First-principles data

## cubic antiperovskite Li₃OCl, +2.25% biaxial strain in the (111) plane, other dimensions held
hybrid DFT (HSE06) results
calculated minimum direct band gap: 6.373 eV

## thallium copper tin sulfide (Tl₂Cu₂SnS₄) [Ibam, No. 72], +2.4% biaxial strain in the (100) plane
DFT-PBEsol results
strain energy E_s: 2.405 meV per atom
average in-plane stress (tensile positive): 0.771 GPa

## WZrS₂Te₂ [Pm, No. 6], +2.4% uniaxial strain along [010]
optB88-vdW results
density of states within about 0.4 eV of the Fermi energy: 0.331 states/eV per atom

## ordered Ga₀.₅Al₀.₅Sb [Cm, No. 8], -2% biaxial strain in the (001) plane
DFT-PBE results
longest Al bond length in the first coordination shell: 2.939 Å
strain along the (001) plane normal: 1.553 %

## MgGeN₂ [R3m, No. 160], -1.6% biaxial strain in the (0001) plane
MACE-MPA-0+D3(BJ) (machine-learned potential) results
remark: without LO-TO splitting
highest-frequency Γ mode without LO–TO splitting: 818 1/cm

## hexagonal Gd₂O₃ [P-3m1, No. 164], -1% biaxial strain in the (0001) plane
DFT (r2SCAN) results
remark: doubtful
conduction-band effective mass: 2.72 m0

## ordered WS₀.₇₅Se₁.₂₅ [P3m1, No. 156], -1% biaxial strain in the (0001) plane
GFN1-xTB (tight binding) results
atomic volume: 17.7 Å3/atom

## ordered Hf₀.₅Zr₂.₅Ti₂Si₃ [Amm2, No. 38], +3% biaxial strain in the (001) plane
DFT-PBEsol results
density of states within about 0.4 eV of the Fermi energy: 0.667 states/eV per atom

## lithium manganese rhodium oxide (LiMnRhO₄) [Imma, No. 74], +2% uniaxial strain along [100]
DFT-PBEsol results
longest Mn bond length in the first coordination shell: 1.933 Å
average transverse strain: -0.579 %

## GeSc₂SeTe₃ [Imm2, No. 44], +3% uniaxial strain along [001]
PET-OMAD-S (machine-learned potential) results
atomic volume: 27.5 Å3/atom

## AlN [P-6m2]
GW (G0W0 from PBE) results
calculated band gap: 0.98 eV
observed: AlN (adamantine, P63mc): band gap = 6.2 eV (300 K)

## Be₄La₂YScO₁₀ [P1, No. 1], -2% uniaxial strain along [001]
DFT-PBEsol results
unit cell dimension a: 5.146 Å
unit-cell edge length b: 5.194 Å
length of lattice vector c: 7.090 Å
volumetric mass density: 5.333 g cm⁻³
average nearest-neighbor distance: 1.753 Å
shortest O–neighbor distance in the first coordination shell: 1.583 Å

## CuPt-ordered GaP₀.₅As₀.₅
GFN1-xTB (tight binding) results
elastic constant C44: 30.40 GPa
Poisson's ratio ν_H in the Hill approximation: 0.273
empirical Vickers hardness estimate: 5.076 GPa
longitudinal acoustic velocity (polycrystalline average): 4.949 km s⁻¹
isotropic aggregate V_S: 2.765 km s⁻¹
Debye temperature derived from elastic moduli: 321.5 K

## α-AuO₂F₆
r2SCAN+D3(BJ) results
longest Au bond length in the first coordination shell: 1.920 Å

## platinum germanide (Pt₂Ge) [P6₃/mmc, No. 194], at 15 GPa
DFT-PBEsol results
unit cell dimension a: 4.226 Å
length of lattice vector c: 5.507 Å
volumetric mass density: 18.04 g cm⁻³
average nearest-neighbor distance: 2.545 Å

## alpha-AlPO₄
SevenNet-l3i5 (machine-learned potential) results
E_form: -2.66 eV atom⁻¹
observed: formation enthalpy = -1734 kJ/mol, or -2.995 eV/atom (hexagonal, 298.15 K)

## ordered Ga₀.₂₅Al₀.₇₅N [Cm, No. 8]
PW91 results
conduction-band effective mass: 0.28 m0

## HoN [Fm-3m]
DFT-PBE results
remark: doubtful
density of states within about 0.2 eV of the Fermi energy: 6.676 states/eV per atom
spin polarisation near the Fermi level: -99.50 %

## rubidium manganese telluride (RbMnTe₂) [I-4m2, No. 119], +2% biaxial strain in the (100) plane
DFT-PBE results
atomic volume: 36.1 Å3/atom

## LaFeSi [I41md]
DFT-PBE results
E_form: -0.38 eV atom⁻¹

## MgPbSSe [R3m, No. 160]
GW (G0W0 from PBE) results
calculated band gap: 1.34 eV

## ordered Mo₀.₅W₀.₅N [P-3m1, No. 164], -2.4% uniaxial strain along [0001]
DFT-PBE results
unit cell dimension a: 2.880 Å
length of lattice vector c: 5.608 Å
volumetric mass density: 12.69 g cm⁻³
average nearest-neighbor distance: 2.172 Å
shortest W–neighbor distance in the first coordination shell: 2.169 Å
longest W bond length in the first coordination shell: 2.169 Å

## Sn2SSe3 [P-3m1]
r2SCAN+D3(BJ) results
atomic volume: 25.4 Å3/atom

## NiAg3 [P4/mmm]
LAK results
average band velocity magnitude at E_F: 6.126 10⁵ m/s

## platinum phosphide (PtP₂) [P-3m1, No. 164]
optB86b-vdW results
density of states within about 0.4 eV of the Fermi energy: 0.379 states/eV per atom

## HfO2 [P42/nmc], +1.5% biaxial strain in the (001) plane
SevenNet-0+D3(BJ) (machine-learned potential) results
atomic volume: 11.3 Å3/atom
observed: unstrained HfO2 (P21/c): volume = 11.53 Å³/atom (diffraction)

## ordered K₀.₅Na₀.₅HO [Pm, No. 6]
DFT-PBEsol results
E_form: -1.33 eV atom⁻¹

## AgO₄I [I-42m, No. 121]
HSE06@PBE results
calculated band gap: 1.67 eV
observed: AgO4I (I41/a): band gap = 1.69 eV (direct)

## lanthanum yttrium aluminum oxide (La₂YAlO₆) [P4/mmm, No. 123]
DFT (r2SCAN) results
calculated band gap: 2.28 eV

## InGaN2 [P3m1], at 6 GPa
revTPSS results
calculated band gap: 0.22 eV
observed: In0.5Ga0.5N (alloy, wurtzite, P63mc): band gap = 1.75 eV (film, 295 K, optical absorption)

## silver mercury oxide (AgHgO) [P4/mmm, No. 123]
DFT (r2SCAN) results
remark: without LO-TO splitting
highest-frequency Γ mode without LO–TO splitting: 489 1/cm

## chromium zirconium nitride (CrZrN₂) [P4/mmm, No. 123]
SevenNet-l3i5 (machine-learned potential) results
E_form: -0.96 eV atom⁻¹